Computed values

HSE06 gives a 2D form of SbBiSeTe2 (bilayer, one layer rotated by 180°, Te directly above Te) a calculated lowest direct bandgap of 1.090 eV.
PBE+D3(BJ) predicts that a 2D form of Cd2PCl (bilayer, one layer rotated by 180°, Cd directly above Cd) has a cell parameter a of 4.299 Å, a mean nearest-neighbour (NN) spacing of 2.547 Å, a vertical height h between the lowest and highest atoms of 11.08 Å and a center-to-center interlayer distance of 7.269 Å.
PBE0+D3(BJ)-ATM predicts that a sheet of InGaTe2 (two layers, turned 180°, Te over Te) (remark: doubtful) has an electron affinity of 3.37 eV.
PBEsol+D3 gives a sheet of InS (two layers, parallel, S over S) a calculated energy band gap of 1.41 eV.
r2SCAN+rVV10 gives a sheet of MoTe2 (two layers, turned 180°, Te over Mo) a cell parameter a of 3.544 Å, a mean nearest-neighbour (NN) spacing of 2.723 Å, a vertical height h between the lowest and highest atoms of 10.72 Å and a center-to-center interlayer distance of 7.127 Å.
r2SCAN gives Sr2ZrTiO6 (space group Pmm2) a D_calc of 5.133 g cm⁻³, a mean nearest-neighbour (NN) spacing of 2.087 Å, a cell parameter a of 4.035 Å, a b-axis length of 7.983 Å, a lattice parameter c of 4.122 Å and a mean separation ⟨d⟩ between strontium and its 12 closest neighbors of 2.871 Å.
rSCAN gives Hf3Ta3Ti2 (space group Pmma) (SL with (m, n) = (2, 2)) a D(E) averaged from about 0.4 eV below to about 0.4 eV above E_F of 1.606 states/eV per atom.
r2SCAN predicts that In2IBr (space group Amm2) (1 + 1 superlattice) has a volume of 35.4 Å^3/atom.
Experimentally, CsCl (Fm-3m) has a refractive index of 1.531 (rock-salt, at 656 nm, high-temperature phase). Experimentally, CsCl (Pm-3m) has an electronic permittivity of 2.67. PBE gives rock salt caesium chloride (space group Fm-3m) an average electronic part of the relative permittivity of 2.370, an isotropically averaged refractive index n(λ → ∞) of 1.539 and a birefringence Δn (n_e − n_o) of 0.000.
r2SCAN gives HfZr3C2N2 (space group Pmm2) (SL with (m, n) = (2, 2)) a D(E) averaged from about 0.4 eV below to about 0.4 eV above E_F of 0.190 states/eV per atom.
As measured, SrO2 (I4/mmm) has a formation enthalpy of -153.6 kcal/mol (298 K). PBE+D3 gives SrO2 (strontium dioxide) (space group I4/mmm) an E_f of -2.07 eV atom⁻¹.
HSEsol predicts that a sheet of InScSTe2 (two layers, turned 180°, S over a deeper Te) has a calculated lowest direct bandgap of 1.703 eV.
PBE gives LaGdGe2Sn2 (space group Pmm2) (2 + 2 superlattice) a maximum local spin moment of 6.963 μB.
LDA predicts that a 2D form of WSeTe has a calculated lowest direct bandgap of 1.485 eV.
PBE+D3 predicts that a 2D form of Bi2S3 (bismuth sulphide) (bilayer, parallel stacking, S over Bi) has a bilayer binding energy of 0.316 J/m2.
vdW-DF predicts that CrMoN2 (space group P3m1) (SL with (m, n) = (2, 2)) has a D(E) averaged from about 0.4 eV below to about 0.4 eV above E_F of 0.538 states/eV per atom.